Calculated properties

rubidium trichlorostannate [#38], (0 1 0) facet, 11.4 Å film; HSE (remark: doubtful: the cells may differ in a second way, such as a distortion that only some of them made, so their differences needn't come from the stated change); electron affinity χ 2.72 eV
Ta4Au, (001) film, about 11 Å thick ({110} on the underlying cubic axes); mBEEF; WF 4.81 eV
face-centered cubic nickel, (1 1 1) facet, 6.0 Å film; r²SCAN; mean density of states in a window of roughly ±0.2 eV centred on E_F 0.968 states/eV per atom; spin polarization ratio near the Fermi energy -70.77 %; largest atomic spin magnetic moment 0.888 μB
tetragonal silver gallium disulfide, Pt_Ga defect, 1 in 8; PBEsol+SOC (remark: doubtful: the moment doesn't fit the electron count, so bands are partly filled on this k-mesh); total spin moment m_s of the cell 1.26 μB; largest atomic spin magnetic moment 0.424 μB; highest atom-resolved orbital moment m_L in absolute value 0.275 μB
CdCoOS [#129]; r²SCAN; mean density of states in a window of roughly ±0.2 eV centred on E_F 0.266 states/eV per atom; spin polarization ratio near the Fermi energy -1.97 %; largest atomic spin magnetic moment 2.267 μB
YSc2GaN [#123], neutral B_i defect, 30-atom cell; rMS-RPBEl; mean density of states in a window of roughly ±0.4 eV centred on E_F 0.420 states/eV per atom
Heusler MnCo2Ge; N12; mean density of states in a window of roughly ±0.4 eV centred on E_F 0.411 states/eV per atom; spin polarization ratio near the Fermi energy 57.72 %; largest atomic spin magnetic moment 2.993 μB; vs observed: ordered moment 3.25 μB (for Mn, XMCD)
Cd5ZnSe2Te4 [#156], neutral V_Se defect (site 1 of 2), 48-atom cell, from the pure elements; PET-MAD-S 1.6 (machine-learned potential); formation energy 3.01 eV
Mg12InSn3 [#123], neutral V_Mg defect (site 5 of 5), 32-atom cell, from the pure elements; DFT-LDA (remark: doubtful: it includes the strain energy of another functional's geometry); formation energy 0.74 eV
scandium sesquitelluride [#148], (10-10) facet, 8.1 Å film; r²SCAN; electron affinity χ 4.58 eV
Ag4Zn4AlGa3Te12 [P1]; r²SCAN; effective mass of electrons 0.10 m₀
Pd5Se4 [P21/c]; r²SCAN (remark: without LO-TO splitting); highest phonon wavenumber at q = 0 (without LO–TO splitting) 238 cm^-1